{"formula": "BaK₂O₂", "sg": "C2/c", "xc": "HSE06", "calculated E_g^dir [eV]": 2.55, "D_calc [g/cm3]": 3.41, "signed distance to the hull of all other phases (positive above) [meV per atom]": 42}
{"formula": "TmPtSb", "sg": "F-43m", "xc": "r2SCAN", "remark": "4f moments left out", "magnetic moment per atom [μB per atom]": 0.00}
{"formula": "CoFe₃LaB₄", "sg": "Pc", "xc": "r2SCAN", "magnetic moment per atom [μB per atom]": 0.00}
{"formula": "HgBa₂As₂", "sg": "Ibam", "xc": "r²SCAN+rVV10", "E_f [eV per atom]": -1.04}
{"formula": "WCl4", "sg": "P-1", "lab value": "WCl4 (C2/m): density = 4.62 g/cm³ (288 to 298 K)", "xc": "r²SCAN+U+rVV10", "D_calc [g/cm3]": 4.41, "signed distance to the hull of all other phases (positive above) [meV per atom]": 32}
{"formula": "Co₁₉O₂₀", "sg": "P1", "xc": "r²SCAN+U", "V/N [A^3/atom]": 12.1}
{"formula": "AlNdTeO₆", "sg": "P3̄1c", "xc": "r²SCAN+rVV10", "V/N [A^3/atom]": 12.5}
{"formula": "NaSrOsTcO6", "sg": "P21", "xc": "r2SCAN", "V/N [A^3/atom]": 11.8}
{"formula": "Os₂ReLi", "sg": "Fm3̄m", "xc": "r2SCAN", "V/N [A^3/atom]": 13.4}
{"formula": "Rh₆MgCa₃B₂", "sg": "R3̄m", "xc": "r2SCAN", "D_calc [g/cm3]": 6.78, "signed distance to the hull of all other phases (positive above) [meV per atom]": 12, "E_coh [eV per atom]": 4.96, "density of states at the Fermi level [per eV per atom]": 0.55}
{"formula": "FeNaO₂", "sg": "Pna2₁", "lab value": "ordered moment = 4.2 μB (β, for Fe, 290 K); FeNaO2 (R-3m): saturation moment per atom = 1.25 μB (in a saturating field, pulsed-field magnetization to 25 T)", "xc": "PBE", "maximum magnetic moment on an individual atom [μB]": 3.23, "magnetisation μ_0M [T]": 0.00, "energy gain of the FM state over the most stable alternative spin configuration [meV per magnetic atom]": -605}
{"formula": "PtRh₂Co₂", "sg": "P4₁2₁2", "xc": "r2SCAN", "V/N [A^3/atom]": 13.2}
{"formula": "MnPO₄·6H₂O", "sg": "Cc", "xc": "r²SCAN+U+rVV10", "remark": "the magnetic order is undecided", "maximum magnetic moment on an individual atom [μB]": 3.41, "magnetisation μ_0M [T]": 0.25}
{"formula": "S₃O₅F₄", "sg": "P1", "xc": "r²SCAN+D4", "E_f [eV per atom]": -1.42}
{"formula": "LiTlCu2O4", "sg": "P42/mmc", "xc": "r2SCAN", "maximum magnetic moment on an individual atom [μB]": 0.52, "magnetisation μ_0M [T]": 0.00, "spin polarization ratio at the Fermi energy (absolute value) [%]": 0.0, "energy gain of the FM state over the most stable alternative spin configuration [meV per magnetic atom]": -17}
{"formula": "Ga₂ZnCo", "sg": "P2₁/c", "xc": "PBE", "V/N [A^3/atom]": 15.9}
{"formula": "AgMnF4", "sg": "P-1", "xc": "PBE", "maximum magnetic moment on an individual atom [μB]": 3.18, "magnetisation μ_0M [T]": 0.49, "energy gain of the FM state over the most stable alternative spin configuration [meV per magnetic atom]": 8}
{"formula": "MoTlCl₄", "sg": "C2/m", "xc": "HSE06", "calculated E_g^dir [eV]": 3.44, "D_calc [g/cm3]": 4.20}
{"formula": "BeLiAs", "sg": "R3m", "lab value": "BeLiAs (ZrSiS type, P4/nmm): density = 3.41 g/cm³ (single crystal)", "xc": "r2SCAN", "D_calc [g/cm3]": 3.62, "signed distance to the hull of all other phases (positive above) [meV per atom]": 40, "E_coh [eV per atom]": 3.29}
{"formula": "tetragonal Ni₃Ta", "xc": "PBE", "magnetic moment per atom [μB per atom]": 0.00}
{"formula": "ReBa₂O₄", "sg": "I4/mmm", "xc": "r2SCAN", "maximum magnetic moment on an individual atom [μB]": 1.21, "magnetisation μ_0M [T]": 0.00, "energy gain of the FM state over the most stable alternative spin configuration [meV per magnetic atom]": -466}
{"formula": "Ag₃Rb₃As₂", "sg": "R3̄m", "xc": "r2SCAN", "V/N [A^3/atom]": 30.1}
{"formula": "NbCrO₄", "sg": "Cmmm", "case": "start: HSE06", "xc": "spin-polarised G₀W₀@HSE06", "height of the lowest empty d state above the conduction band bottom from one-shot GW on top of HSE06 [eV]": 0.00}
{"formula": "RuMoV₂P₄", "sg": "Fmm2", "xc": "r2SCAN", "V/N [A^3/atom]": 13.7}